Simulation summary

When Au3SO4F in #215 is calculated with r2SCAN meta-GGA, the V/N is 14.3 Å3/atom.
We ran GGA-PBEsol on SrCaNI in #187 and found that its V/N is 24.1 Å3/atom.
We ran GGA-PBEsol on Ag2HgSiSe3Te in #8 (-1.5% biaxial strain parallel to (010)) and found that its V/N is 26.0 Å3/atom.
When HfFe4Ag in #216 is calculated with DFT-LDA, the V/N is 12.5 Å3/atom.
We ran r2SCAN meta-GGA on Hg3Zn2Se2Te3 in Imm2 and found that its V/N is 30.1 Å3/atom.
When TaCu5 in P-62m is calculated with SevenNet-l3i5 (machine-learned potential) (remark: doubtful: it relaxed to a cell whose proportions differ from the given one's by over 8%), the V/N is 12.8 Å3/atom.
When CoTi2Te4 in #12 is calculated with MACE-MPA-0 (machine-learned potential), the V/N is 22.4 Å3/atom.
When Fe2CoPt3 in #10 is calculated with DFT-LDA, the V/N is 12.9 Å3/atom.
We ran HSE12s on PdCo2PtGe2 in P3m1 and found that its V/N is 13.4 Å3/atom.
When HgMn3Se3Te in #156 (AFM, alternating (11-20) planes) is calculated with r2SCAN+rVV10, the V/N is 27.0 Å3/atom.
We ran GGA-PBEsol on Ga2YB2N5 in #160 and found that its V/N is 10.2 Å3/atom.
When WCo3 (P63/mmc) is measured, the volume is 11.69 Å³/atom (diffraction). When WCo3 in Pm-3n is calculated with PET-OMat-S (machine-learned potential), the V/N is 12.1 Å3/atom.
We ran PET-OMat-S (machine-learned potential) on Pt2NiAl3 in #115 (at 16 GPa) and found that its V/N is 15.3 Å3/atom.
When HfZr2Mg3 in #139 (-1% biaxial strain parallel to (110)) is calculated with r2SCAN meta-GGA, the V/N is 21.4 Å3/atom.
We ran GGA-PBEsol on FeAu5 in #12 and found that its V/N is 16.2 Å3/atom.
When Mg2ZnO3 in #139 (+1% biaxial strain parallel to (100)) is calculated with GGA-PBEsol, the V/N is 9.6 Å3/atom.
When Ba2CuO3 in #71 (-0.8% biaxial strain parallel to (001)) is calculated with r2SCAN meta-GGA, the V/N is 16.9 Å3/atom.
When Al6NP4As in #156 (at 2 GPa) is calculated with MS1, the V/N is 18.9 Å3/atom.
Experiment gives InVO4 (Cmcm) a volume of 13.53 Å³/atom (diffraction). When InVO4 in Cmcm is calculated with mBEEF, the V/N is 13.7 Å3/atom.
We ran r2SCAN+D3(BJ) on C10H6Al2F4N4 in #12 and found that its V/N is 11.6 Å3/atom.
When RuCu3Co5 in I-4m2 is calculated with GGA-PBEsol, the V/N is 13.3 Å3/atom.
We ran MACE-MPA-0 (machine-learned potential) on Ba4BiO6 in #167 (+2.4% biaxial strain parallel to (10-10)) and found that its V/N is 20.3 Å3/atom.
We ran r2SCAN+rVV10 on PtZrSnSe6 in #149 and found that its V/N is 25.5 Å3/atom.
As measured, unstrained PbO2 (P42/mnm) has a volume of 13.87 Å³/atom (diffraction). When PbO2 in #62 (+0.75% biaxial strain parallel to (010)) is calculated with r2SCAN meta-GGA, the V/N is 13.5 Å3/atom.
When CsRbPdSi2 in #156 is calculated with vdW-DF-C09, the V/N is 40.7 Å3/atom.
We ran PET-OMat-S (machine-learned potential) on AgNiI4 in #5 (remark: doubtful) and found that its V/N is 39.6 Å3/atom.
When ordered Ga0.8Al0.2P in #119 (at 6 GPa) is calculated with optB88-vdW, the V/N is 19.4 Å3/atom.
When Ti8Co7Ir in I4/mmm is calculated with r2SCAN meta-GGA, the V/N is 13.6 Å3/atom.
When La3Pd4Hg4 in #71 is calculated with SevenNet-0 (machine-learned potential), the V/N is 23.8 Å3/atom.
We ran HSE12s on InGa6N4As3 in R3m (+1% biaxial strain in the (0001) plane) and found that its V/N is 16.6 Å3/atom.
When PtNi3Al4 in #229 is calculated with OFR2, the V/N is 12.4 Å3/atom.
When FrKLiAuTe2 in #156 is calculated with r2SCAN meta-GGA, the V/N is 34.8 Å3/atom.